When orthorhombic GdNiIn2 intermetallic (space group Cmcm, orthorhombic) is calculated with r2SCAN (remark: metallic, and in good metals electrons carry most of the heat), the K/G is 2.11, the longitudinal sound velocity is 3.98 km s⁻¹, the transverse elastic wave velocity vt is 2.14 km s⁻¹, the mean acoustic wave velocity is 2.39 km s⁻¹, the Debye temperature is 259 K and the minimum lattice thermal conductivity is 0.61 W m-1 K-1.

When rhombohedral Sc2MgRh4In intermetallic (space group R-3m, rhombohedral) is calculated with r2SCAN (remark: metallic, and in good metals electrons carry most of the heat), the K/G is 2.13, the longitudinal sound velocity is 5.45 km s⁻¹, the transverse elastic wave velocity vt is 2.93 km s⁻¹, the mean acoustic wave velocity is 3.27 km s⁻¹, the Debye temperature is 387 K and the minimum lattice thermal conductivity is 0.99 W m-1 K-1.

In the lab, Mg3Bi2 (P-3m1) shows a longitudinal speed of sound of 3.12 km/s (polycrystal, resonant ultrasound spectroscopy), a transverse speed of sound of 1.52 km/s and a Debye temperature of 175 K (single crystal, calorimetric, T^3 term of low-temperature heat capacity). We ran r2SCAN+rVV10 on rhombohedral Mg3Bi2 (magnesium bismuthide) (space group R-3c, rhombohedral) and found that its K/G is 1.92, its longitudinal sound velocity is 3.26 km s⁻¹, its transverse elastic wave velocity vt is 1.81 km s⁻¹, its mean acoustic wave velocity is 2.01 km s⁻¹, its Debye temperature is 196 K and its minimum lattice thermal conductivity is 0.41 W m-1 K-1.

We ran r2SCAN+rVV10 on monoclinic magnesium zirconium telluride MgZr4Te8 (space group C2/m, monoclinic) (remark: metallic, and in good metals electrons carry most of the heat) and found that its K/G is 1.48, its longitudinal sound velocity is 3.52 km s⁻¹, its transverse elastic wave velocity vt is 2.10 km s⁻¹, its mean acoustic wave velocity is 2.32 km s⁻¹, its Debye temperature is 224 K and its minimum lattice thermal conductivity is 0.45 W m-1 K-1.